Al1 Ga1 In1 P3 [Imm2], (001) biaxial strain, ε = +3% by DFT-PBE -> electron effective mass 0.12 electron masses
Cl6 P1 Rb1 Zr2 [P4/mmm] by DFT-PBEsol -> formation energy -1.08 eV per atom
Ge2 O8 Si1 Sn1 [C2/m], +1% biaxial strain parallel to (001), zero out-of-plane strain by PBEsol+D3 -> electron effective mass 0.24 electron masses
Ba3 O9 Sn1 Ti2 [Cmmm] by rigid-ion Morse (force field) -> volume 13.2 Å³ per atom
NaNbO2S [P4/mmm], at 10 GPa by SCAN (remark: doubtful) -> electron effective mass 0.26 electron masses
Cd4 S1 Se1 Te2 [Pm] by Stillinger-Weber (force field) -> bulk modulus 48 GPa
MnNi2Al [Fm-3m] by PET-OMat-S (machine-learned potential) -> formation energy -0.42 eV per atom; vs experiment: MnNi2Al (alloy, Pm-3m): formation enthalpy -128 kJ/mol (high-temperature direct reaction calorimetry)
Mg1 O4 Zn3 [P3m1], (0001) biaxial strain, ε = +0.8% by HSE06@PBE -> calculated band gap 2.99 eV; vs experiment: Mg0.25Zn0.75O (alloy, wurtzite, P63mc): band gap 3.8 eV (film, 300 K, optical absorption)
Ga2 La1 [P6/mmm] by DFT (r2SCAN) -> calculated band gap 0.00 eV; vs experiment: band gap 0 eV (a metal, no gap)
delta-GaSe [P63mc] by PBE+D3(BJ) -> lattice constant a 3.771 Å, lattice constant c 31.83 Å, density 5.039 g/cm³, mean distance to the nearest neighbour 2.459 Å, shortest distance from Se to its first shell of neighbours 2.474 Å, longest distance from Se to its first shell of neighbours 2.475 Å; vs experiment: a = 3.755, c = 31.99 Å (δ, single crystal, X-ray diffraction); GaSe (hexagonal): density 5.03 g/cm³ (300 K)
Ge6 Pb1 V5 [P3m1] by DFT-PBE (remark: doubtful: the cell's symmetry or starting geometry may have kept it from a lower structure) -> formation energy 0.39 eV per atom
C2 Ge1 Mn6 Zn1 [P4/mmm], uniaxially strained by +0.5% along [001] by DFT (LDA) -> lattice constant a 3.719 Å, lattice constant c 7.502 Å, density 7.871 g/cm³, mean distance to the nearest neighbour 2.012 Å, shortest distance from Zn to its first shell of neighbours 2.629 Å, longest distance from Zn to its first shell of neighbours 2.693 Å
C15 SrAl₂ by RPBE -> calculated band gap 0.00 eV
Ba1 Ca1 Nb2 O6 [P4mm] by MACE-MPA-0 (machine-learned potential) -> bulk modulus 147 GPa
C15 NaAu₂, under 7.5 GPa by LDA (VWN) (remark: doubtful) -> density of states within about 0.2 eV of the Fermi level 0.215 states/eV per atom
YGa2AlN4 [P-42m] by PET-OMat-S (machine-learned potential) -> formation energy -0.85 eV per atom
Al1 As1 Bi1 P1 [P3m1] by PET-OMat-S (machine-learned potential) -> lowest optical phonon at the zone centre (negative if imaginary) 43.61 cm⁻¹
Pb6 S7 Sn1 [R-3] by DFT-PBE (remark: doubtful) -> hole mass (harmonic mean over directions) 0.137 m_e
Ge3 Sn1 Te4 [Pm], -3% biaxial strain parallel to (001), zero out-of-plane strain by rev-vdW-DF2 -> mean distance to the nearest neighbour 2.811 Å, shortest distance from Sn to its first shell of neighbours 2.993 Å, longest distance from Sn to its first shell of neighbours 3.185 Å
Ba1 O6 Pb1 Ti2 [Pmm2] by r2SCAN+rVV10 -> calculated smallest direct gap 2.508 eV
Cu1 Hg2 Mn1 [P4/mmm] by MACE-MPA-0 (machine-learned potential) -> lowest optical phonon at the zone centre (negative if imaginary) 53.38 cm⁻¹
Fe3 Ru1 Sc2 [P6₃/mmc] by DFT-PBE -> lattice constant a 4.913 Å, lattice constant c 8.355 Å
TaTe₄ (tantalum tetratelluride) [P4/mcc] by MACE-MPA-0 (machine-learned potential) -> formation energy -0.31 eV per atom
Cd1 Te2 Zn1 [P-4m2] by DFT-PBE -> volume 32.8 Å³ per atom